Calculated properties

Crystal	Space group	System	Method	Remark	Result	lab value
ordered Ge<sub>1.5</sub>Si<sub>1.5</sub>C<sub>2</sub>	Imm2, orthorhombic	substitutional P on the Ge site (site 1 of 3), 1 out of 15	r²SCAN	-	substitutional energy 0.88 eV	-
BaIr<sub>2</sub>GaSn	P4/nmm, tetragonal	(100) facet, thickness t = 8.9 Å	r²SCAN+SOC	-	work function φ 3.43 eV	-
Ag<sub>6</sub>Cu	Immm, orthorhombic	-	EAM (force field)	-	G<sub>VRH</sub> 32.96 GPa; Young's modulus (Voigt–Reuss–Hill average) 89.97 GPa; Hill-averaged Poisson ratio 0.365; isotropic aggregate V<sub>P</sub> 3.892 km s⁻¹; transverse wave speed c<sub>T</sub> in a polycrystalline solid 1.796 km s⁻¹; θ<sub>D</sub> from elastic constants 236.6 K	-
CoCrAs<sub>2</sub>	Pmn2<sub>1</sub>, orthorhombic	(010) facet, thickness t = 10.7 Å	HISS	doubtful	work function φ 4.68 eV	-
Nb<sub>5</sub>Ir<sub>4</sub>Rh	P4/mmm, tetragonal	-	vdW-DF3-opt1	-	density of states N(E) averaged over approximately E<sub>F</sub> ± 0.4 eV 0.808 states/eV per atom	-
VMo<sub>2</sub>	C2/m, monoclinic	(001) facet, thickness t = 8.7 Å	GGA-PBEsol	-	surface energy σ 3.06 J/m²	-
Zr<sub>3</sub>MnIn<sub>6</sub>	Pm, monoclinic	-	PET-OMat-S (machine-learned potential)	-	volume per atom 21.8 Å3/atom	-
ordered Cd<sub>0.5</sub>Zn<sub>0.5</sub>S	Pmn2<sub>1</sub>, orthorhombic	(100) facet, thickness t = 3.9 Å	vdW-DF-C09	-	ionization potential 6.28 eV	-
LaYSc<sub>2</sub>O<sub>6</sub>	Pmn2<sub>1</sub>, orthorhombic	neutral Sc antisite on the Y site, 40-atom supercell, elemental reference states	GGA-PBEsol	-	E<sub>form</sub> 0.78 eV	-
Mg<sub>2</sub>Cd<sub>3</sub>S<sub>4</sub>Te	I-4m2, tetragonal	-	GGA-PBEsol	-	bulk modulus B 54 GPa	-
NiAs-type SnCu	P6<sub>3</sub>/mmc, hexagonal	substitutional As on the Cu site, x_As = 25%	WC	-	density of states N(E) averaged over approximately E<sub>F</sub> ± 0.4 eV 0.408 states/eV per atom	-
Y<sub>3</sub>PtIn<sub>5</sub>	P-62m, hexagonal	(10-10) facet, thickness t = 12.8 Å	r²SCAN	-	density of states N(E) averaged over approximately E<sub>F</sub> ± 0.2 eV 0.476 states/eV per atom	-
delafossite ScAgO<sub>2</sub>	-	-	MACE-MPA-0 (machine-learned potential)	-	volume per atom 14.3 Å3/atom	-
TaW2Mo	Imm2	(010) surface, 11.2 Å film	r²SCAN	-	mean nearest-neighbour distance 2.719 Å; film thickness t from the outermost nuclear positions 9.073 Å; minimum atomic pair distance r<sub>min</sub> 2.686 Å	-
BaCuTe<sub>2</sub>	P4/nmm, tetragonal	-	r²SCAN	-	volume per atom 31.1 Å3/atom	-
MgZn<sub>2</sub>O<sub>3</sub>	P-3m1, trigonal	(10-10) facet, thickness t = 10.4 Å	HSE12	-	calculated energy gap 1.78 eV	MgZn2O3 (alloy, P63mc): band gap = 3.99 eV (film, optical transmission)